{"formula": "NbReS2Se2", "sg": "P-6m2", "case": "+3% biaxial strain in the (0001) plane, other dimensions held", "xc": "r²SCAN+D3(BJ)", "density of states within about 0.2 eV of the Fermi energy [states/eV per atom]": 0.675, "strain energy [meV/atom]": 26.20, "mean biaxial stress (tension positive) [GPa]": 6.819}
{"formula": "rhombohedral ordered LiTa0.5Nb0.5O3", "sg": "R3, rhombohedral", "case": "+1% biaxial strain in the (0001) plane", "xc": "PBE", "strain component in the direction normal to (0001) [%]": -0.265}
{"formula": "rhombohedral AlCSiZr", "sg": "R3m, rhombohedral", "xc": "PBE", "E_form [eV/atom]": -0.27}
{"formula": "hcp Ni", "xc": "r2SCAN", "volume per atom [Å^3/atom]": 10.5, "experimental value": "Ni (Fm-3m): volume = 10.94 Å³/atom (diffraction)"}
{"formula": "trigonal In2N3Y", "sg": "P-3m1, trigonal", "case": "on the lattice of YSc2N3", "xc": "HSE06", "calculated minimum direct energy gap [eV]": 2.286}
{"formula": "goethite (FeHO2)", "case": "+3% biaxial strain in the (010) plane", "xc": "TASK", "max. atomic spin moment m_s [Bohr magnetons]": 4.142, "experimental value": "unstrained FeHO2 (α (goethite), Pnma): ordered moment = 4 μB (for Fe)"}
{"formula": "CrFeCo4Ge2", "sg": "R-3m", "case": "+2% biaxial strain in the (0001) plane", "xc": "PBEsol", "remark": "doubtful: the average over energy may be far from the value at the Fermi level itself, and can even change the other way", "density of states within about 0.2 eV of the Fermi energy [states/eV per atom]": 0.481, "spin polarization near E_F [%]": 39.23}
{"formula": "Ti2NbCN2", "sg": "Amm2", "xc": "PET-OMAD-S (machine-learned potential)", "bulk elastic modulus [GPa]": 256}
{"formula": "trigonal CGe7Pb2Si6", "sg": "P3m1, trigonal", "case": "at 1.5 GPa", "xc": "r2SCAN", "calculated E_g [eV]": 0.00}
{"formula": "tetragonal CoPtSi4", "sg": "P4/mmm, tetragonal", "xc": "PBE", "E_form [eV/atom]": -0.46}
{"formula": "rhombohedral ordered Sn0.5Ge0.5S", "sg": "R3m, rhombohedral", "xc": "rev-vdW-DF2", "volume per atom [Å^3/atom]": 23.2}
{"formula": "orthorhombic KPb2S6Sc", "sg": "Amm2, orthorhombic", "xc": "r2SCAN", "E_form [eV/atom]": -0.81}
{"formula": "orthorhombic Br2Ca", "case": "-1% uniaxial strain along [010]", "xc": "PBE", "CBM effective mass [m0]": 0.80}
{"formula": "monoclinic Al2InN6Sc2Y", "sg": "C2, monoclinic", "case": "-0.8% uniaxial strain along [010]", "xc": "PBE", "largest In–ligand distance in the first coordination shell [Å]": 2.372, "strain averaged over the two transverse directions [%]": 0.198}
{"formula": "Cd3Bi2S2Cl8", "sg": "C2/m", "xc": "PBE+D3(BJ)", "E_form [eV/atom]": -0.99}
{"formula": "monoclinic O8TiV3", "sg": "Cm, monoclinic", "case": "-3.6% biaxial strain in the (001) plane, other dimensions held", "xc": "LDA", "magnetic moment [μB per atom]": 0.25}
{"formula": "ZnO", "case": "sheet, +3% biaxial strain in its plane", "xc": "r2SCAN", "IP [eV]": 4.65}
{"formula": "orthorhombic Ga2NP", "sg": "Amm2, orthorhombic", "xc": "r²SCAN+rVV10", "density of states within about 0.4 eV of the Fermi energy [states/eV per atom]": 0.081}
{"formula": "orthorhombic O6Si2Sn", "sg": "C222, orthorhombic", "xc": "PBE", "a-axis lattice constant [Å]": 5.239, "unit-cell parameter b [Å]": 9.622, "cell length c [Å]": 5.913, "D_calc [g/cc]": 3.018, "mean NN distance [Å]": 1.661, "shortest bond length from O to its first coordination sphere [Å]": 1.622}
{"formula": "ZrTi7N8", "sg": "P2/m", "case": "+2.4% uniaxial strain along [001]", "xc": "MACE-MPA-0 (machine-learned potential)", "strain energy [meV/atom]": 5.553, "longitudinal stress in uniaxial tension (+) or compression (−) [GPa]": 7.488}
{"formula": "fluorite-type LaH2", "sg": "Fm-3m", "xc": "r2SCAN", "remark": "without LO-TO splitting", "ω_max(Γ) [cm^-1]": 963}
{"formula": "trigonal PbSi5", "sg": "P3m1, trigonal", "case": "+2.4% uniaxial strain along [0001]", "xc": "PBEsol", "a-axis lattice constant [Å]": 3.964, "cell length c [Å]": 10.12, "D_calc [g/cc]": 4.191, "mean NN distance [Å]": 2.412, "shortest bond length from Si to its first coordination sphere [Å]": 2.356, "largest Si–ligand distance in the first coordination shell [Å]": 2.690}
{"formula": "Rb2AgInBr6", "sg": "Fm-3m", "case": "+2.4% biaxial strain in the (001) plane", "xc": "PBE+D4", "calculated E_g [eV]": 0.24}
{"formula": "zinc-blende GaN", "sg": "F-43m", "xc": "r²SCAN+D4", "volume per atom [Å^3/atom]": 11.3, "experimental value": "GaN (P63mc): volume = 11.52 Å³/atom (diffraction)"}
{"formula": "cubic CsLiMoSe4", "sg": "F-43m, cubic", "xc": "r²SCAN0", "calculated E_g [eV]": 2.55}
{"formula": "orthorhombic KLaO6Zr2", "sg": "Pmma, orthorhombic", "case": "+0.75% biaxial strain in the (001) plane", "xc": "PBE", "calculated minimum direct energy gap [eV]": 3.414}
{"formula": "trigonal ordered Ga0.75Al0.25N", "sg": "P3m1, trigonal", "case": "-1.5% uniaxial strain along [0001]", "xc": "rev-vdW-DF2", "calculated minimum direct energy gap [eV]": 2.214, "experimental value": "Ga0.75Al0.25N (alloy, P63mc): band gap = 3.95 eV (film, 106 nm, 300 K, spectroscopic ellipsometry)"}
{"formula": "Bi2SeTe2", "case": "2D sheet, +2% biaxial strain in its plane", "xc": "r²SCAN+D3(BJ)", "calculated E_g [eV]": 0.98}
{"formula": "Ho2CoPtO6", "sg": "P21/c", "xc": "r2SCAN", "remark": "4f levels left out", "calculated k-mesh bandgap (can be wider than the actual bandgap, values under 0.1 eV given as 0) [eV]": 1.36}
{"formula": "tetragonal ordered Sc0.5Ga0.5N", "sg": "P4/mmm, tetragonal", "case": "at 3 GPa", "xc": "PBE", "volume per atom [Å^3/atom]": 10.6}
{"formula": "NaCl-type AlSb", "xc": "revTPSS", "volume per atom [Å^3/atom]": 23.0, "experimental value": "AlSb (F-43m): volume = 28.86 Å³/atom (diffraction)"}
{"formula": "CdMnTe2", "sg": "P-3m1", "case": "-1% uniaxial strain along [0001]", "xc": "LDA", "volume per atom [Å^3/atom]": 23.9}